DFT results

crystal; space group; system; method; remark; result; lab value
rhombohedral Mg2YAsO6; R3, No. 146; R3-type order, 100% pairs of dissimilar atoms; MACE-MPA-0 (machine-learned potential); -; volume per atom 11.3 Å3/atom; -
In2AlGaSe6; R3m; +0.75% uniaxial strain along [11-20]; rev-vdW-DF2; -; theoretical band gap 0.39 eV; -
tetragonal MoPd8; I4/mmm, No. 139; -; HSE; -; theoretical band gap 0.00 eV; -
hexagonal Hf3Ru3GeSi2; P-62m, No. 189; -; SCAN+rVV10; -; density of states within about 0.2 eV of the Fermi energy 0.413 states/eV per atom; -
triclinic C8H7BrS2; P-1, No. 2; -; rVV10; -; "modulus of rigidity (Hill average) 6.00 GPa; isotropic Young's modulus in the Voigt–Reuss–Hill (VRH) scheme 15.64 GPa; ν_VRH 0.302"; -
orthorhombic hafnium germanate; Cmmm, No. 65; biaxially strained by -1.2% in the (100) plane; GGA-PBEsol; -; volume per atom 10.8 Å3/atom; unstrained HfGeO4 (I41/a): volume = 10.34 Å³/atom (diffraction)
monoclinic B2Br3I3; Pm, No. 6; under 8 GPa pressure; DD-RSH-CAM; -; theoretical lowest direct bandgap 3.577 eV; -
tetragonal Pt4PdNi5; P4/mmm, No. 123; -; PET-OMat-S (machine-learned potential); -; bulk modulus B_0 204 GPa; -
trigonal Mo2IrO6; P-3m1, No. 164; under 10 GPa pressure; GGA-PBEsol; not the ground state; "density of states within about 0.2 eV of the Fermi energy 0.362 states/eV per atom; spin polarisation in the vicinity of the Fermi level -49.94 %; largest single-site spin moment (m_max) 1.246 Bohr magnetons"; -
rhombohedral Cu2NiSn; R3m, No. 160; under 10 GPa pressure; HSE; -; theoretical band gap 0.00 eV; -
Sn6TeSe; Pmm2; +0.8% biaxial strain in the (010) plane; GGA-PBEsol; -; mean in-plane stress (negative in compression) 1.103 GPa; -
orthorhombic Zr3AlO; Cmcm, No. 63; biaxially strained by +1% in the (001) plane; DFT-LDA; -; density of states within about 0.2 eV of the Fermi energy 0.586 states/eV per atom; -
hexagonal Mo3VS8; P-6m2, No. 187; biaxially strained by -1.5% in the (0001) plane; vdW-DF2; -; "density of states within about 0.4 eV of the Fermi energy 0.131 states/eV per atom; spin polarisation in the vicinity of the Fermi level -40.15 %; largest single-site spin moment (m_max) 1.047 Bohr magnetons; strain energy 6.442 meV per atom; mean in-plane stress (negative in compression) -3.381 GPa"; -
monoclinic C10H6B2F4N4; C2/m, No. 12; -; r²SCAN+D3(BJ); -; effective mass of electrons 3.49 m₀; -
KLiSn4Cl10; I422; -; GGA-PBEsol; -; theoretical band gap 2.73 eV; -
orthorhombic TaNb3S8; Imm2, No. 44; under 1.5 GPa pressure; rev-vdW-DF2; -; density of states within about 0.4 eV of the Fermi energy 0.689 states/eV per atom; -
Zn7S2Te5; R3m; -; Stillinger-Weber (force field); -; volume per atom 25.9 Å3/atom; -
tetragonal Ga8P7Sb; I-42m, No. 121; biaxially strained by -0.8% in the (001) plane; GGA-PBEsol; -; "orientationally averaged effective hole mass (harmonic average) 0.192 m₀; strain energy 1.248 meV per atom; mean in-plane stress (negative in compression) -1.076 GPa"; -
trigonal GeAs4S7; P-3m1, No. 164; -; rev-vdW-DF2; -; volume per atom 20.2 Å3/atom; -
Rb2CaMgAs2; P-4m2; -; LDA (VWN); doubtful; orientationally averaged effective hole mass (harmonic average) 1.716 m₀; -
orthorhombic Ti6CrOsRu4; Immm, No. 71; -; GGA-PBEsol; -; magnetic moment per atom 0.02 Bohr magnetons per atom; -
monoclinic CsAgS3; C2/c, No. 15; -; PET-OMat-S (machine-learned potential); -; lowest optical phonon frequency at Γ (imaginary shown as negative) 31.34 cm^-1; -
trigonal SbAlB2P4; P3m1, No. 156; -; PET-MAD-S 1.6 (machine-learned potential); -; formation enthalpy -0.06 eV per atom; -
tetragonal Pd8CuAuIn6; I4/mmm, No. 139; -1% uniaxial strain parallel to [100]; GGA-PBEsol; -; "density of states within about 0.4 eV of the Fermi energy 0.344 states/eV per atom; strain energy 0.364 meV per atom; tension-positive uniaxial stress -0.775 GPa"; -
orthorhombic CaMg2CdTe3Se; Cmcm, No. 63; -; r²SCAN; -; volume per atom 27.1 Å3/atom; -
AgS2TaO7; Cmcm; -1.6% biaxial strain in the (100) plane; rev-vdW-DF2; -; "orientationally averaged effective hole mass (harmonic average) 3.194 m₀; strain energy 3.076 meV per atom; mean in-plane stress (negative in compression) -1.986 GPa"; -
trigonal SnTaMoS6; P3m1, No. 156; under 1.5 GPa pressure; r²SCAN+rVV10; -; volume per atom 19.4 Å3/atom; -
trigonal HgMg5Se4Te2; P3m1, No. 156; -; PET-OMat-S (machine-learned potential); -; "elastic stiffness constant C44 11.73 GPa; ν_VRH 0.351; polycrystalline longitudinal sound velocity 3.720 km s⁻¹; transverse sound velocity v_t of the polycrystalline aggregate 1.784 km s⁻¹; θ_D^el 192.3 K"; -
trigonal silver aluminum sulfide; P3m1, No. 156; [1-100]–[0001] shear strain: +1.5%; PET-OMat-S (machine-learned potential); -; "strain energy 0.212 meV per atom; shearing stress (τ) 0.256 GPa"; -
orthorhombic lead iodide; Pnma, No. 62; -; PBEsol+U; -; theoretical band gap 2.23 eV; PbI2 (P-3m1): band gap = 2.6 eV (300 K)
rhombohedral Nb2V3Mo2; R-3m, No. 166; -; HSE12s; -; theoretical band gap 0.00 eV; -
tetragonal Mo5Pt4Mn; P4/mmm, No. 123; -; r²SCAN; -; theoretical band gap 0.00 eV; -